First-principles data

PtS2 (P-3m1) / HSE06 / theoretical widest gap in the density of states around EF: 0.549 eV / theoretical energy of the lowest unoccupied state relative to the highest occupied state: 0.549 eV; vs lab value: band gap = 0.7 eV (powder, quoted from Hulliger)
boron nitride, silicon substituting for nitrogen in a sheet, 1 in 16 / PBE (remark: doubtful) / electron affinity χ: 4.49 eV
skippenite (Bi2Se2Te), 2D sheet, 2 layers / HSE06@PBE / valence band maximum below the vacuum level: 5.73 eV
Ta2C (Pbcn), (001) surface, 8.1 Å film / WC / density of states within about 0.2 eV of the Fermi energy: 0.734 states/eV per atom
SiO2 (C2221), (110) surface, 4.3 Å film / MACE-MPA-0 (machine-learned potential) / surface energy: 0.57 J m⁻²; vs lab value: SiO2 (amorphous): mean surface energy = 0.27 J/m² (surface enthalpy)
Co4GeSi3 (R3, no. 146), neutral silicon-site vacancy, 32-atom cell, from the pure elements / MACE-MPA-0 (machine-learned potential) / formation energy: 1.77 eV
Hf3S4Se2 (Cm, no. 8) / vdW-DF-cx / directionally averaged hole effective mass (harmonic mean): 0.302 m0
Al4TeSeS2 (P3m1, no. 156), neutral aluminum-site vacancy (site 4 of 4), 32-atom cell / PBE+D3(BJ) / average displacement of first-nearest-neighbor atoms away from the defect site: -0.247 angstrom / maximum host-atom displacement: 1.728 angstrom
K2Na2AsCl (Pmn21) / PET-OMat-S (machine-learned potential) / mean atomic volume: 31.4 Å³/atom
GeSi3O8 (C2/m, no. 12), fluorine substituting for oxygen (site 1 of 3), 4.17% F / PBEsol / theoretical widest gap in the density of states around EF: 2.564 eV / theoretical energy of the lowest unoccupied state relative to the highest occupied state: 0.000 eV
wolframite-type scandium tantalate(010) slab, 11.3 Å film / r2SCAN+D3(BJ) / valence band maximum below the vacuum level: 7.32 eV
HgCd2S2Se (P3m1, no. 156), copper substituting for cadmium (next to 4 S), 1 in 8 / PBE / a-axis lattice constant: 4.219 angstrom / length of lattice vector c: 10.39 angstrom / doped-site bond distance d_avg, averaged over the 4 nearest neighbours: 2.360 angstrom / ΔV_atom/V_atom: -3.395 %
1T-tin diselenide (P-3m1, no. 164), 2D sheet, 2 layers / r²SCAN / electron affinity χ: 5.33 eV; vs lab value: SnSe2 (P-3m1): electron affinity = 5.18 eV (n-type)
zinc-blende indium antimonide(110) slab, 9.4 Å film / r²SCAN / valence band maximum below the vacuum level: 4.79 eV; vs lab value: ionisation energy = 4.84 eV (single crystal, (110) face, 1x1 surface)
PdF4 (I41md), (110) surface, 9.3 Å film / HSE06 / electron affinity χ: 8.76 eV
sulfur (P3_121, no. 152) / PBE+D3(BJ) / orientationally averaged electronic relative permittivity εr,∞: 5.973 / zero-frequency electronic refractive index (directional average): 2.444; vs lab value: S (Fddd): refractive index = 2.038 (native sulphur)